Computed values

[GGA-PBEsol] BeZn4SeTe4 in Imm2, no. 44, (001) biaxial strain, ε = +0.75%: average volume per atom = 25.7 Å³ per atom
[HSE] ordered Ba0.5Sr0.5 in P63/mmc, no. 194: theoretical bandgap energy = 0.00 eV
[HISS] SrPd2Al3 in P6/mmm, no. 191: average volume per atom = 18.9 Å³ per atom
[GGA-PBEsol] β-Ga2O3, (010) biaxial strain, ε = +3% (remark: without LO-TO splitting): highest phonon wavenumber at q = 0 (without LO–TO splitting) = 684 cm^-1; vs experiment: unstrained Ga2O3 (β, C2/m): highest zone-centre phonon 766.7 cm⁻¹ (298 K, Ag(10), highest Raman-active mode)
[LAK] Ir2Si in Fm-3m, no. 225: ΔE_f = -0.58 eV/atom
[HISS] Cu2SnS3 in Imm2, no. 44, (001) biaxial strain, ε = -1% (remark: doubtful): theoretical lowest direct bandgap = 1.187 eV
[r²SCAN] CdSbP in I212121, no. 24: Debye temperature from elastic constants = 227.7 K
[r2SCAN+SOC] AgInSiSe4 in I-4, no. 82 (remark: doubtful): harmonic average of the effective mass of holes over crystal directions = 1.064 mₑ
[PET-OMAD-S (machine-learned potential)] LaPd4Zn in F-43m: ΔE_f = -0.55 eV/atom
[GGA-PBEsol] CuNbO3 in C2/m: average volume per atom = 13.8 Å³ per atom; vs experiment: volume 13.54 Å³/atom (diffraction)
[GGA-PBEsol] CrCu5 in P4/mmm, no. 123 (remark: not the ground state; doubtful): B_0 = 186 GPa
[GGA-PBEsol] Ti3VC2Sn2 in P3m1: density of electronic states g(E) within roughly 0.2 eV on either side of the Fermi level = 0.589 states/eV per atom, Hill shear modulus = 99.30 GPa, modulus of elasticity (Hill average) = 244.5 GPa, C11 = 274.4 GPa, C12 = 87.37 GPa, C13 = 89.55 GPa
[LDA] Zr2RuHg in P4/mmm, on the lattice of Zr2RuZn: theoretical bandgap energy = 0.00 eV
[r²SCAN] K2TiH5 in P4/mmm, no. 123: total magnetic moment per atom = 0.00 Bohr magnetons per atom
[GW (G₀W₀@HSE06)] KInCl3 in R3, no. 146, (0001) biaxial strain, ε = +0.5%: theoretical bandgap energy = 4.54 eV
[evGW0@r2SCAN] 4H-SiC: theoretical lowest direct bandgap = 4.575 eV; vs experiment: SiC (3C, F-43m): smallest direct gap 6.0 eV (298 K)